Computed values

We ran DFT-LDA on hexagonal tungstic oxide in No. 191 ((11-20)-plane biaxial strain: -1%) (remark: doubtful) and found that its harmonic average of the effective mass of holes over crystal directions is 1.709 mₑ.
When orthorhombic Ca2Co2SiN in No. 71 is calculated with r2SCAN meta-GGA, the cell parameter a is 3.731 Å, the lattice parameter b is 6.020 Å, the cell parameter along the c axis is 8.801 Å, the ρ is 4.034 g/cm³, the average nearest-neighbour interatomic distance is 2.078 Å and the shortest Si–neighbor distance in the first coordination shell is 2.254 Å.
We ran HISS on tetragonal Ir5Pd in No. 123 and found that its theoretical band gap is 0.00 eV.
We ran PET-OMat-S (machine-learned potential) on monoclinic ZrTi6C2N5 in No. 8 (remark: without LO-TO splitting) and found that its highest optical phonon frequency at Γ is 669 cm⁻¹.
When cubic InFeIr2 in No. 221 is calculated with r2SCAN meta-GGA, the net spin moment is 1.13 μB/atom.
When Cu2CdSiS2Se2 in C2 (+1.5% shear strain between [100] and [010]) is calculated with r2SCAN meta-GGA, the theoretical band gap is 1.07 eV.
When orthorhombic TaCoSi in No. 62 is calculated with r2SCAN meta-GGA, the mean density of states in a window of roughly ±0.4 eV centred on E_F is 0.396 states/eV per atom.
We ran r2SCAN meta-GGA on orthorhombic Sr3Pb2O7 in No. 63 and found that its formation enthalpy is -2.13 eV per atom.
When tetragonal PdCu4 in No. 84 is calculated with GGA-PBEsol, the cell parameter a is 5.807 Å, the cell parameter along the c axis is 7.157 Å, the ρ is 9.924 g/cm³ and the average nearest-neighbour interatomic distance is 2.525 Å. Measurements on it find a = 5.826, c = 7.328 Å (diffraction).
We ran r2SCAN+rVV10 on tetragonal YFeB in No. 129 (remark: doubtful: it relaxed to a cell whose proportions differ from the given one's by over 8%) and found that its mean density of states in a window of roughly ±0.2 eV centred on E_F is 0.590 states/eV per atom, its spin polarization near E_F is -27.46 % and its largest single-site spin moment (m_max) is 1.833 Bohr magnetons.
When tetragonal MnAu4CuGa2 in No. 123 is calculated with GGA-PBEsol (remark: not the ground state), the mean density of states in a window of roughly ±0.2 eV centred on E_F is 0.321 states/eV per atom, the spin polarization near E_F is -3.95 %, the largest single-site spin moment (m_max) is 3.714 Bohr magnetons and the orbital magnetic moment of the most magnetic element is -0.020 Bohr magnetons.
When Au8In2SnPbSb4 in Cmmm (+4.5% shear strain between [100] and [010]) is calculated with HSEsol+SOC, the mean density of states in a window of roughly ±0.4 eV centred on E_F is 0.373 states/eV per atom.
We ran r2SCAN meta-GGA on Ca2SnO4 in Fddd and found that its median ħω of optical transitions is 8.843 eV.
When trigonal Ti2Pt3S3Se7 in No. 156 is calculated with TM, the theoretical band gap is 0.00 eV.
We ran GGA-PBEsol on monoclinic K3Ba6Bi2SbO3 in No. 12 and found that its theoretical smallest direct gap is 0.148 eV.
We ran GGA-PBEsol on CsAuTe in Cmcm and found that its mean atomic volume is 41.4 Å3/atom. In the lab, CsAuTe (Pmma) shows a volume of 39.55 Å³/atom (diffraction).
We ran r2SCAN meta-GGA on triclinic CrPtF6 in No. 2 and found that its mean atomic volume is 12.2 Å3/atom.
We ran r2SCAN+D3(BJ) on tetragonal Sc4ZrLi5 in No. 123 and found that its formation enthalpy is 0.26 eV per atom.
We ran r2SCAN meta-GGA on tetragonal Ti3Pt4 in No. 139 (with the lattice vectors of Ti3Cu4) and found that its average nearest-neighbour interatomic distance is 2.528 Å and its d_avg (Pt site to first-shell neighbours) is 2.740 Å.
When V4W3 in I4/mmm (+1.2% shear strain between [110] and [001]) is calculated with r2SCAN meta-GGA, the average nearest-neighbour interatomic distance is 2.627 Å, the shortest W–neighbor distance in the first coordination shell is 2.615 Å and the longest W bond length in the first coordination shell is 3.134 Å.
When D019 MoCo3 in P63/mmc is calculated with r2SCAN meta-GGA, the net spin moment is 0.44 μB/atom.
When orthorhombic Zr3Ni4Ge2Si2 in No. 71 (+3% biaxial (010) strain at constant perpendicular cell length) is calculated with HSE06 hybrid DFT, the theoretical band gap is 0.00 eV.
We ran PBEsol+DMFT on Pb2SnNb3O9 in Cmmm and found that its largest persistent d-electron local moment in the paramagnet is 0.200 Bohr magnetons, its largest equal-time local magnetic moment of any d shell is 1.486 Bohr magnetons and its m*/m_band is 1.181.
When tetragonal V8Cd in No. 139 is calculated with r2SCAN meta-GGA, the mean density of states in a window of roughly ±0.2 eV centred on E_F is 1.232 states/eV per atom.